Ta3Re3Co2B in P-62m by DFT (r2SCAN) -> highest magnetic moment on any atom 1.06 Bohr magnetons, magnetization 0.00 T, modulus of the electron spin polarization P(EF) 0.00 %, energy change from FM to the most stable non-FM ordering -43 meV per magnetic atom
Ti3Si in I-4 by DFT (r2SCAN) -> highest magnetic moment on any atom 0.40 Bohr magnetons, magnetization 0.00 T, modulus of the electron spin polarization P(EF) 0.00 %, energy change from FM to the most stable non-FM ordering -6 meV per magnetic atom
Hf3MnN4 in Pm-3m by DFT (r2SCAN) -> highest magnetic moment on any atom 3.96 Bohr magnetons, magnetization 0.00 T, modulus of the electron spin polarization P(EF) 0.00 %
FeTi2Sb2 in P-6m2 by DFT (r2SCAN) (remark: the magnetic order is undecided) -> highest magnetic moment on any atom 2.07 Bohr magnetons, magnetization 0.00 T, modulus of the electron spin polarization P(EF) 0.00 %, energy change from FM to the most stable non-FM ordering -4 meV per magnetic atom
Mn3Ba2Sb2O2 in I4/mmm by DFT (r2SCAN) -> highest magnetic moment on any atom 4.11 Bohr magnetons, magnetization 0.00 T, modulus of the electron spin polarization P(EF) 0.00 %, energy change from FM to the most stable non-FM ordering -238 meV per magnetic atom [experiment: ordered moment 3.62 μB (for Mn, the larger of the two Mn sites' moments, at 6 K, by neutron diffraction, on a single crystal)]
Mn5FeCo2Ni4 in P4/mmm by DFT (r2SCAN) -> highest magnetic moment on any atom 3.69 Bohr magnetons, magnetization 2.25 T, modulus of the electron spin polarization P(EF) 35 %, energy change from FM to the most stable non-FM ordering 72 meV per magnetic atom
rhombohedral perovskite CuLaO3 by r2SCAN+U -> highest magnetic moment on any atom 0.79 Bohr magnetons, magnetization 0.00 T, energy change from FM to the most stable non-FM ordering -184 meV per magnetic atom
Fe3Mn2Ge in P63/mmc by DFT (r2SCAN) (remark: the magnetic order is undecided) -> highest magnetic moment on any atom 3.71 Bohr magnetons, magnetization 2.11 T, modulus of the electron spin polarization P(EF) 14 %, energy change from FM to the most stable non-FM ordering 3 meV per magnetic atom
CrTiB3 in Cmcm by DFT (r2SCAN) -> highest magnetic moment on any atom 1.38 Bohr magnetons, magnetization 0.00 T, modulus of the electron spin polarization P(EF) 0.00 %, energy change from FM to the most stable non-FM ordering -28 meV per magnetic atom